DFT results

With HISS, we obtain for the NiGeO3(0001) surface (#148) (9.1 Å film) a theoretical E_g of 5.45 eV.
With HSE06, we obtain for the Ti6In2N(10-10) surface (#164) (15.3 Å film) a theoretical E_g of 0.00 eV.
Calculations on a thin (010)-oriented layer of gallium (about 12 Å thick, with Al for the outermost Ga) with HSE06 yield a theoretical E_g of 0.00 eV.
Calculations on the (001) surface of EuI2 (P21/c) (7.7 Å film) with HSE06 yield a theoretical E_g of 3.37 eV.
With HSE06, we obtain for a (0001) film of InSn3 (about 11 Å thick, with Pb for the outermost In) a theoretical E_g of 0.00 eV.
Calculations on BaYCo4P4 (#123) with HISS yield a theoretical E_g of 0.00 eV.
Calculations on WOs2Ga (#123) with r2SCAN-L yield a theoretical E_g of 0.00 eV.
With HSE12, we obtain for the Sc3Rh4Cu(10-10) surface (#166) (3.8 Å film) a theoretical E_g of 0.00 eV.
Calculations on ZrTa2MoS8 (#25) with HSE06+D3(BJ) yield a theoretical E_g of 0.00 eV.
With HSEsol, we obtain for a 2D sheet of MoSSe (#51) (2 layers) a theoretical E_g of 1.79 eV. In experiments on MoSSe (Janus 1H monolayer, P3m1), the optical gap is 1.75 eV (monolayer, 77 K, photoluminescence).
With HLE16, we obtain for a 2D sheet of Sn2ZnO3 (#31) (2 layers) a theoretical E_g of 2.59 eV.
Calculations on a (100) film of Zr2Ni2Sb (about 10 Å thick (on the ordered crystal's own axes), with Co for the outermost Ni) with HSE06 yield a theoretical E_g of 0.00 eV.
Calculations on the Pt2CuIn4(10-11) surface (#166) (7.4 Å film) with LDA yield a theoretical E_g of 0.00 eV.
Calculations on the Mg4PtPdGe2(11-20) surface (#187) (10.9 Å film) with HSE06 yield a theoretical E_g of 0.00 eV.
With r2SCAN+SOC, we obtain for the SrPt4Ga2(001) surface (#136) (8.0 Å film) a theoretical E_g of 0.00 eV.
Calculations on V5Ru3 (#65) with MS-PBEl yield a theoretical E_g of 0.00 eV.
With PBEsol, we obtain for Sc3Sn2Si3 (#189) a theoretical E_g of 0.00 eV.
Calculations on the (10-10) surface of RuCoNi2 (R-3m) (6.6 Å film) with PBEsol yield a theoretical E_g of 0.00 eV.
Calculations on the (100) surface of CaTl2I4 (C2/m) (13.0 Å film) with optB88-vdW (remark: doubtful: the cells may differ in a second way, such as a distortion that only some of them made, so their differences needn't come from the stated change) yield a theoretical E_g of 2.80 eV.
With HISS, we obtain for the Ti4SnN2O(11-20) surface (#187) (6.1 Å film) a theoretical E_g of 0.00 eV.
With PBEsol, we obtain for the CrWCN(11-20) surface (#156) (5.6 Å film) a theoretical E_g of 0.00 eV.
Calculations on a thin (110)-oriented layer of calcium triphosphide (about 11 Å thick, with Sb for the outermost P) with vdW-DF2 yield a theoretical E_g of 0.00 eV.
With sX-LDA, we obtain for the (001) surface of BaSi2 (P4332) (11.7 Å film) a theoretical E_g of 0.00 eV. In experiments on bulk BaSi2 (Pnma), the band gap is 1.24 eV (diffuse reflectance).
Calculations on the TaNi4Ga(010) surface (#12) (3.9 Å film) with HSEsol yield a theoretical E_g of 0.00 eV.